Bi4W2TeO15 (P1) / r2SCAN+U (remark: the crystal is unstable) / reaction energy for O2 evolution 0.45 eV per molecule
trigonal Al6TlZr6C9Sb2 (P-3m1, trigonal) / r2SCAN+rVV10 / ρ 5.99 g/cm3 / energy above the convex hull of competing phases 67 meV per atom / cohesive energy Ec 6.23 eV per atom / DOS at the Fermi level 0.22 per eV per atom
trigonal Mg3Si2Se6 (P-31c, trigonal) / derived from HSE06, and from the study of doping limits (r2SCAN+rVV10, against HSE06's band edges) / Fermi energy range ΔEF between the two doping limits 0.99 eV
hexagonal Sc2Au3YO6 (P63/mcm, hexagonal) / the study of doping limits (r2SCAN, against HSE06's band edges) / p-type pinning energy relative to the VBM -0.84 eV / n-type pinning energy below the CBM 1.97 eV
hexagonal GaCo3Sc2 (P63/mmc, hexagonal), (10-12) surface / r2SCAN / work function Φ 3.29 eV
hexagonal Y3Rb2BO4N2 (P63/mmc, hexagonal) / an estimate of Ce³⁺'s light (PBEsol ΔSCF and a learned potential's force constants) / estimated Ce³⁺ Stokes shift 0.23 eV / est. emission FWHM per band (Ce³⁺ doublet, 300 K) 206 meV
tetragonal CdCaO2 (I41/amd, tetragonal) / HSE06 / theoretical Eg^dir 3.52 eV / theoretical band gap in the presence of spin-orbit coupling 2.52 eV / ρ 5.74 g/cm3 / energy above the convex hull of competing phases -2 meV per atom; vs observed: Cd0.5Ca0.5O (alloy, Fm-3m): optical gap = 2.83 eV
hexagonal PbZr2 (P63/mmc, hexagonal) / r2SCAN / net magnetic moment μ 0.00 μB/atom
V9Hg2B16 (P-6m2) / r2SCAN / heat of formation -0.68 eV per atom
hexagonal zirconium(II) oxide / r2SCAN / mean specific surface energy of the Wulff polyhedron 1.72 J/m^2 / dominant facet family's share of the equilibrium crystal shape (ECS) area 58 % / flatness of the equilibrium crystal habit 1.13 / elongation of the equilibrium crystal habit 1 / ECS sphericity 0.93 / formation energy E_f of 5 nm NPs -2.727 eV per atom
tetragonal MoB2O4 (I-42d, tetragonal), neutral Mo vacancy, Mo-rich / r2SCAN+U / formation energy 2.04 eV
MnGeTeO6 (P312) / r2SCAN+U / shear elastic modulus 66 GPa / elastic modulus 172 GPa
hexagonal Th2InLa3N4 (P63/mmc, hexagonal), (11-22) surface / r2SCAN / work function Φ 2.41 eV
Zn3WN4 (Pbca) / HSE06 / theoretical Eg^dir 3.66 eV / theoretical band gap in the presence of spin-orbit coupling 3.66 eV; vs observed: Zn3WN4 (Pmn21): band gap = 4.0 eV (powder, diffuse reflectance)
orthorhombic PbZn3PdHf9 (Cmcm, orthorhombic) / r2SCAN / cell volume per atom 20.4 Å^3/atom
hexagonal AlLi5F8 (P63mc, hexagonal) / r2SCAN / shear elastic modulus 38 GPa / elastic modulus 95 GPa
ScOF (R-3m) / r2SCAN+rVV10 / heat of formation -4.06 eV per atom
monoclinic discandium trisulfide (P21/m, monoclinic) / r2SCAN+rVV10 / cell volume per atom 21.0 Å^3/atom
CuInS2 (Pna21) / HSE06 / heat of formation -0.63 eV per atom; vs observed: CuInS2 (I-42d): formation enthalpy = -221.7 kJ/mol
monoclinic AlNi11Zn7GdO32 (Cm, monoclinic) / r2SCAN+U (remark: the magnetic order is undecided) / highest magnetic moment on any atom 6.78 Bohr magnetons / Js 0.16 T / magnetic energy difference ΔE = E_other − EFM (lowest-energy other order) 0.0 meV per magnetic atom
trigonal VNbC (P3m1, trigonal) / r2SCAN / net magnetic moment μ 0.00 μB/atom
CuTa2O6 (Cmmm) / r2SCAN+U+rVV10 / heat of formation -2.49 eV per atom
orthorhombic AgKRbSeCl (Cmc21, orthorhombic) / QSGW / theoretical bandgap 2.60 eV
trigonal ScGe4Te2 (P-3m1, trigonal) / r2SCAN / ρ 5.20 g/cm3 / energy above the convex hull of competing phases 45 meV per atom / cohesive energy Ec 3.92 eV per atom / DOS at the Fermi level 0.10 per eV per atom